Simulation summary

Within r²SCAN with a full core hole, an O atom (neighbours Ga at 1.85 Å (which has 4 O), Ga at 1.99 Å (5 O), In at 2.24 Å (6 O), In at 2.47 Å (6 O); 2.54 Å from the defect) at an O vacancy (charge +2; the missing O was bonded to 1 In and 2 Ga; nearest metals Ga at 2.1 Å, In at 2.4 Å, Ga at 2.5 Å, Ga at 3.2 Å and Ga at 3.4 Å) in amorphous In-Ga-Zn-O (In:Ga:Zn = 1:2:1) (broadened by 1 eV, energy scale aligned to the experimental peak of ZnO) (remark: such values missed their lab check; a learned potential made the glass) is found to have an O K-edge absorption onset at a cross section of 0.25 Mb of 532.30 eV, an absorption-weighted mean photon energy ⟨E⟩ at the O K edge from 528 to 548 eV of 538.52 eV, a position of the 1st of 2 absorption peaks at the O K edge of 533.7 eV and a photon energy of O K-edge absorption peak 2 of 2 of 539.1 eV.
Within hybrid DFT (HSE06), B(i) in zincblende Si0.5Ge0.5 (atomically ordered alloy, net magnetization 1 μB/cell (q = 0), 0 μB/cell (q = -1), metastable structure at q = -1) (remark: one charge is never the lowest (negative U); a lower electronic state was found; such values missed their lab check) is found to have a 0 K emission peak width (FWHM) for capture of a VBM hole by the -1 charge state of 0.11 eV.
Within DFT (PBEsol), Mg-substituted polar orthorhombic HfO2 with Mg on 3.12% of cation sites and 1.56% of the O sites vacant to compensate it (polar-phase (001) in-plane lattice, ε∥ = +1%, this phase in its lowest-energy epitaxial orientation, single quasirandom Hf31MgO63 supercell) (remark: not checked against measurements) is found to have an energy relative to the polar orthorhombic Pca2_1 film of -5.5 meV per formula unit.
one Cd atom on a defect-free, freestanding hexagonal SiO2 bilayer was studied in rev-vdW-DF2 on r²SCAN+rVV10 geometries (remark: not checked against measurements), where its cross-layer diffusion barrier starting at the landing site equals 1.68 eV.
Within LC-ωPBE-D3(BJ)/SMD//B3LYP-D4, the aqueous oxidation of the Si-Si bond of SiH2-SiH2 in the ring SiH2(SiH2)3 (a cluster model of amorphous silicon) by peracetic acid (3 further explicit waters, etchant at 1 mol/L, multistep oxidation) (remark: this method missed its lab check) is found to have a Gibbs free energy barrier at 25 °C (largest rise from the reactants or any preceding minimum) of 110.7 kJ/mol and a log10 of the Eyring rate constant per bond (s⁻¹) at 25 °C and 1 M etchant of -6.6.
Within optB88-vdW//rev-vdW-DF2, the reaction CHCCCH2CHCO* → CHCCCH2CHC* + O* on Rh(211) (remark: the same calculation in rev-vdW-DF2 missed its lab check) is found to have an ETS − EIS, with the adsorbed reactant as initial state of 0.99 eV.
Off-center O on Rh's site in Rh2Si (Pnma) (the 4c Rh site whose nearest neighbor is Si at 2.39 Å) was studied in PBEsol + defect scattering theory (remark: not checked against measurements), where its orientationally averaged specific residual resistivity (dilute limit) equals 43.1 μΩ cm per at.%.
the gas-phase reaction WI3 → WI2 + I was studied in a collision-limit estimate on ωB97M-V//PBE0-D3(BJ) (remark: not checked against measurements), where its upper-limit estimate of log10(k∞ / s⁻¹) at T = 200 °C equals -13.6, its upper-limit estimate of log10(k∞ / s⁻¹) at T = 300 °C equals -8.3 and its upper-limit estimate of log10(k∞ / s⁻¹) at T = 400 °C equals -4.5.
A v(In)-F(O) pair in cubic indium oxide (charge -2, on the In site with 6 O at 2.18 Å, atom: In with 5 O at 2.10 to 2.24 Å and 1 F at 2.21 Å, 2.2 Å from the defect) was studied in r²SCAN ΔSCF (remark: such values missed their lab check, which had only other elements), where its ΔEB(In 3d) relative to the same site in the perfect lattice equals -0.52 eV, its In 3d XPS chemical shift vs. the mean of all indium sites in the defect-free crystal equals -0.50 eV, its initial-state contribution to the In 3d core-level shift relative to the same site in the perfect crystal equals -0.57 eV and its screening contribution to the In 3d binding-energy shift with respect to the corresponding site in the pristine crystal equals 0.05 eV.
Within HSE06 on r²SCAN geometries, an H atom (neighbours Ga at 1.64 Å (which has 4 O), In at 1.80 Å (5 O); nearest O at 2.31 and 2.56 Å) at interstitial H (charge -1; as H on metal; nearest metals Ga at 1.6 Å, In at 1.8 Å, Ga at 3.3 Å, In at 3.3 Å and In at 3.5 Å) in amorphous InGaO_x (In/Ga = 1/1) (remark: such values missed their lab check, which had only other elements; a learned potential made the glass; usually not the lowest form at this charge; includes a lasting rearrangement of the glass) is found to have a ²H quadrupole coupling constant C_Q of 0.108 MHz and an electric field gradient asymmetry parameter of 0.08.
Within r²SCAN ΔSCF on r²SCAN+rVV10 geometries, a surface Al atom (bonded to 5 O, and to N of the adsorbate; 1.9 Å below the adsorbate-free surface's top heavy atom) beside intact adsorbed imidazole on a-Al2O3 with OH coverage of 7.2 nm⁻² (adsorbate coverage of 0.90 per nm²) (remark: one small patch, and a learned potential made the glass; the surface is metastable, as it has a lower form; its calibration, in a metal, may not carry over) is found to have an Al 2p3/2 core ionization energy (relative to the vacuum level of the surface with no adsorbate, calibrated using one experimental peak) of 79.66 eV.
Within r²SCAN+rVV10, the reaction Ta(NtBu)(NMe2)3 → Ta(NMe2)3* + NtBu* (Ta(NtBu)(NMe2)3 = (tert-butylimido)tris(dimethylamido)tantalum) on bare Mo(110) (1.12 nm² cell) (remark: this method missed its lab check on barriers; crowded by its periodic images) is found to have a barrier height measured from the adsorbed state of 0.81 eV and a saddle-point energy relative to the isolated reactants of -3.31 eV.
thiophene adsorbed on bare C54-TiSi2(001) (associative (non-dissociative) adsorption at 0.64 nm⁻²) was studied in optB88-vdW (remark: not checked against measurements; the thin slab distorts; the surface is metastable, as it has a lower form), where its adsorption energy, defined as E(adsorbate/surface) − E(surface) − E(free adsorbate) equals -1.73 eV.
An In atom (bonded to 6 O at 2.08 to 2.30 Å) in amorphous In-Ga-Zn-O (In:Ga:Zn = 4:1:1) (undefected host, quenched structure no. 1) was studied in r²SCAN with semicore states (remark: such values missed their lab check, which had only other elements; a learned potential made the glass), where its ¹¹⁵In C_Q equals -209 MHz.
Within DFT (r2SCAN), SiGe (F-43m) with B on 6.25% of the Ge sites (1.5×10²¹ cm⁻³) (ordered alloy, periodic array of neutral dopants, at the undoped r2SCAN lattice) (remark: the same calculation in HSE06 missed its lab check) is found to have a relative spin-orbit correction to the hole conductivity mass (host bands held rigid, equal hole density) of 5 %.
the gas-phase dissociative electron attachment e⁻ + Mo(iPrCp)2H2 → Mo(iPrCp)2H + H⁻ was studied in r²SCAN-D4//ωB97X-D3(BJ) (remark: not checked against measurements), where its 0 K thermochemical limit for the reaction equals 2.11 eV.
the R3m phase of InGaZnO4 with tungsten impurities occupying 6.25% of the indium lattice sites (7.7×10²⁰ per cm³) (crystal with Ga and Zn in separate layers, periodic array of neutral dopants, at the undoped r2SCAN lattice, site symmetry 3m, no spin-orbit coupling) was studied in TASK on r²SCAN geometries (remark: the same calculation in HSE06 missed its lab check; dopant states pin the Fermi level, so the carrier count is an estimate), where its height of the Fermi level above the valence band top equals 3.126 eV and its energy upshift ΔE of the fundamental absorption edge equals 0.458 eV.
B2 CuBe was studied in RPBE + Boltzmann transport with electron-phonon scattering (remark: the same calculation in r2SCAN missed its lab check), where its ρph(295 K) equals 4.41 μΩ cm and its EMFP at 295 K (ρλ product / phonon-limited resistivity) equals 14.9 nm.
Within DFT (r2SCAN), CaCo2Si2 (No. 139) is found to have an a of 3.8656 Å and a lattice constant c of 9.8806 Å. As measured, it has a = 3.916, c = 9.918 Å (X-ray diffraction).
Within hybrid DFT (HSE06), Pb-doped monoclinic ZrO2 (P21/c) with Pb on 9.38% of cation sites and charge-compensating vacancies on 4.69% of O sites (unstressed, disorder represented by a single Zr29Pb3O61 quasirandom cell) (remark: not checked against measurements) is found to have a calculated E_gap (counting any defect levels) of 3.94 eV.
Within HSE06 + transition-state theory with r²SCAN prefactors, H interstitial in 2:3:1 (In:Ga:Zn) amorphous In-Ga-Zn oxide (sample #7, 174 atoms) (remark: a learned potential made the glass; the activation energy is too high, to judge by measurements) is found to have an Arrhenius activation energy of the defect diffusivity (q = +1, 100–400 °C) of 1.31 eV and a log D0 (base 10, D0 in cm²/s) from the Arrhenius relation D = D0 exp(-Ea/kT), q = +1, 100 to 400 °C of -1.4.
Within r²SCAN+rVV10, Al,Nb co-doped antipolar orthorhombic Pbca ZrO2 with 12.5% Al and 12.5% Nb on the cation sites (unstressed, disorder represented by a single Zr24Al4Nb4O64 quasirandom cell) is found to have an average effective coordination number of O of 3.2 and a mean bond length at O sites of 2.097 Å.
One impact of a neutral 14.3 eV Xe atom on bare Pt(111) (incident at 45° from the normal, on a line that passes 0.94 Å from Pt at the top and 1.90 Å from Pt at the top, slab at 0 K, depths below the host's highest atom, negative above it) was studied in r²SCAN molecular dynamics (remark: one trajectory, not a mean), where its potential energy change ΔV at 307.9 fs along the trajectory equals 2.26 eV.
An S atom (in OS; bonded to O, and to Si and Ni of the surface) of reacted SOCl2 (split into OS (on Ni and Si) and 2 × Cl (on Si)) on bare NiSi (010) substrate (Pnma axes, b < a, c) (adsorbate coverage of 0.89 per nm²) was studied in r²SCAN ΔSCF on r²SCAN+rVV10 geometries (remark: not checked against measurements; the thin slab distorts; the surface is metastable, as it has a lower form; other products may be lower), where its S 2p3/2 core-electron binding energy shift (ΔCEBE) relative to S attached to O and 2 Cl in an isolated SOCl2 molecule, after adding the adsorbate-free slab's work function equals -6.90 eV, its initial-state part of the S 2p3/2 shift (relative to S bonded to O and 2 Cl in gaseous SOCl2, after adding the adsorbate-free surface's work function) equals -3.21 eV and its final-state (screening) part of the S 2p3/2 shift (relative to S bonded to O and 2 Cl in gaseous SOCl2, after adding the adsorbate-free surface's work function) equals -3.69 eV.
aqueous Si–O cleavage of Si(OH)3-OH by the HF/H3O⁺ pair (associative reaction path, 1 M etchant as a preformed complex, 3 added explicit waters) was studied in PBE0-D3(BJ)/SMD//B3LYP-D4 (remark: this method missed its lab check; the change with temperature is unreliable), where its common logarithm of the transition-state theory (TST) rate per bond per second with 1 molar pre-associated etchant at 80 °C equals 2.1.
the gas-phase oxidative addition Pt(CH3)2(CO) + NH3 → PtH(CH3)2(NH2)(CO) was studied in ωB97X-D3(BJ) (remark: a species has a lower, rearranged form), where its internuclear distance R(N-H) of the ruptured bond in the reaction product equals 3.35 Å, its Mayer's bond order for the ruptured nitrogen-hydrogen bond in the reaction product equals 0.07, its length of the new platinum–nitrogen bond in the reaction product equals 1.97 Å, its Mayer bond order of the product's new platinum–nitrogen bond equals 0.92, its length of the new platinum–hydrogen bond in the reaction product equals 1.54 Å and its Mayer bond order of the product's new platinum–hydrogen bond equals 0.84.
Mo on C's site in 4H-SiC (P63mc) (on the 2b site with 4 Si neighbours at a mean 1.88 Å) was studied in DD-RSH-CAM, where its no-phonon line energy for hole trapping by the defect in charge state 0 equals 1.84 eV, its reorganisation energy λ for hole capture by a centre of charge 0 equals 0.31 eV, its average vibrational quantum for hole capture by a center of charge 0 equals 73 meV, its lower bound on the Huang–Rhys factor S for hole capture in charge state 0 equals 4.2, its crossing-point barrier for nonradiative multiphonon hole capture by the center in charge state 0 equals 1.91 eV and its PL band maximum ħω_max for radiative capture of a VBM hole in charge state 0 equals 1.53 eV.
Within r²SCAN+rVV10, the reaction Si-H* + AlMe2Cl → Si-AlMeCl* + CH4 (ligand exchange on a hydrogen-ended surface) on H/Si(100)-(2×1) with one H at each end of every dimer (simulation cell of area 1.18 nm²) (remark: its k-points omit Γ, so the gap may be too wide) is found to have a lowest unoccupied energy level of the product slab with respect to vacuum, without any gaseous by-product of -3.49 eV.
Within DFT (r2SCAN), Pd on Ga's site in β-Ga2O3 (C2/m) (in its lowest form at each charge) (remark: the supercell may bias an open shell's anisotropy; not checked against measurements) is found to have a P_min (q = 0), lowest principal value of the elastic dipole tensor Pij (P > 0 for expansion) of 3.2 eV, a median of the three elastic dipole tensor eigenvalues for the defect with charge 0 (positive when the crystal tends to expand) of 4.4 eV and a maximum eigenvalue of the elastic dipole tensor Pij for q = 0 (positive = expansive) of 9.2 eV.
Within r²SCAN+rVV10 with PBEsol's Born charges and ε∞, perovskite LaAlO3 ((001) film at 0% biaxial strain, space group C2/c, pseudocubic axes a ≤ b, single domain at 0 K and fixed strain) (remark: not checked against measurements; its symmetry isn't settled) is found to have a ΔD/(ε0 ΔE) normal to the film between E = ±1 MV/cm of 26.3, an induced polarization along the film normal at E = 1 MV/cm of 2.24 μC/cm² and an ESD (1 MV/cm, field normal to film) of 1.12 J/cm³.
Within LAK on r²SCAN geometries, an O atom (neighbours Ga at 1.85 Å (which has 4 O), Ga at 1.86 Å (3 O), Zn at 2.00 Å (5 O); 3.38 Å from the defect) at an O vacancy (charge +1; the missing O was bonded to 2 Ga and 2 Zn; nearest metals Zn at 1.9 Å, Ga at 2.0 Å, Ga at 2.5 Å, Zn at 2.6 Å and Zn at 3.1 Å) in amorphous GaZnO_x (Ga/Zn = 1/1) (remark: a learned potential made the glass; this form is never the stable one in HSE06) is found to have an integrated s spin density within the atom's PAW sphere of 0.003 electrons and an on-site p spin magnetisation within the PAW radius of 0.052 electrons.
Within hybrid DFT (HSE06), Ru(B) in h-boron nitride is found to have a minimum Ru–N interatomic distance in charge state -2 of 1.98 Å, a Ru off-site displacement, q = -2 of 1.07 Å, a minimum Ru–N interatomic distance in charge state -3 of 2.00 Å and a Ru off-site displacement, q = -3 of 0.99 Å.